## MgSnZn2O4 (Cm, No. 8), neutral vacant Zn site (Va_{Zn}) (site 1 of 2), supercell size: 32 atoms, reference: pure elements
HSE results
remark: doubtful: it includes the strain energy of another functional's geometry
defect formation energy: 1.55 eV

## IrPtSi (F-43m, No. 216), (110)-oriented surface, d_slab = 6.0 Å
r²SCAN results
average nearest-neighbor distance: 2.406 Å
separation of the film's two opposite outermost atomic planes: 3.988 Å
separation of the closest pair of atoms: 2.378 Å

## In3Sn (P4/mmm, No. 123), Sn-site Ge (Ge_{Sn}), 1/8 substitution
GGA-PBEsol results
average bond length at the dopant site (12 nearest neighbors): 3.255 Å
atomic volume change ΔΩ/Ω0: -1.383 %

## PdSeICl (P-1, No. 2), isolated sheet, 2 monolayers
r²SCAN+rVV10 results
average nearest-neighbor distance: 2.449 Å

## Ca4Ir (Pm-3m, No. 221), neutral vacant Ca site (Va_{Ca}) (2-fold site), supercell of 40 atoms
mBEEF results
electronic density of states near the Fermi level (within about 0.4 eV): 0.609 states/eV per atom

## Ta2NbWC4 (P4mm, No. 99), (110)-oriented surface, d_slab = 6.6 Å
r²SCAN results
average nearest-neighbor distance: 2.133 Å
separation of the film's two opposite outermost atomic planes: 4.642 Å
separation of the closest pair of atoms: 2.007 Å

## NaCuClI (P3m1, No. 156)
HSE results
calculated largest eigenvalue gap in the neighborhood of the Fermi level: 3.009 eV
calculated energy of the lowest unoccupied state relative to the highest occupied state: 3.009 eV

## ilmenite-type ZnSnO3 (R-3, No. 148), (0001)-oriented surface, d_slab = 4.7 Å
HSE06@PBE results
calculated band gap: 4.20 eV
observed: bulk ZnSnO3 (R-3): optical gap 3.7 eV (at an unstated temperature, by optical absorption)